First-principles data

Calculations on AlSb (aluminium antimonide) (No. 63) (-3% [010] uniaxial strain) with revPBE yield a cell volume per atom of 24 Å^3/atom. In experiments on unstrained AlSb (F-43m), the volume is 28.86 Å³/atom (diffraction).
Calculations on W4MoN5 (No. 8) (at a pressure of 8 GPa) with CHGNet 0.3.0 (machine-learned potential) yield a cell volume per atom of 10 Å^3/atom.
With MACE-MPA-0 (machine-learned potential), we obtain for IrAg2CuAl2 (P-4m2) a cell volume per atom of 18 Å^3/atom.
Calculations on WS3 (tungsten(VI) sulfide) (No. 64) with PBEsol yield a cell volume per atom of 24 Å^3/atom.
Calculations on CsRbMg2Cl6 (P-6m2) with PBE yield a cell volume per atom of 29 Å^3/atom.
Calculations on HfZrI4Cl4 (No. 3) with SevenNet-l3i5+D3(BJ) (machine-learned potential) yield a cell volume per atom of 34 Å^3/atom.
Calculations on 8H-SiC (P63mc) (+1.5% uniaxial strain along [11-20]) with MACE-MPA-0+D3(BJ) (machine-learned potential) yield a cell volume per atom of 10 Å^3/atom. When unstrained SiC (8-layer polytype, P63mc) is measured, the volume is 10.34 Å³/atom (diffraction).
With PBEsol, we obtain for Co3Cu3In2Bi2 (No. 25) a cell volume per atom of 17 Å^3/atom.
With PBE, we obtain for ZrSiO4 (zirconium(IV) silicate) (No. 4) a cell volume per atom of 10 Å^3/atom. Experimentally, ZrSiO4 (I41/amd) has a volume of 10.94 Å³/atom (diffraction).
Calculations on InAl3As4 (No. 6) with PBEsol yield a cell volume per atom of 24 Å^3/atom.
Calculations on GaKO2 (No. 194) with PBEsol yield a cell volume per atom of 14 Å^3/atom. When GaKO2 (Pbca) is measured, the volume is 15.07 Å³/atom (diffraction).
With PET-OMat-S (machine-learned potential), we obtain for Pt3Au2CuSn6 (No. 164) a cell volume per atom of 22 Å^3/atom.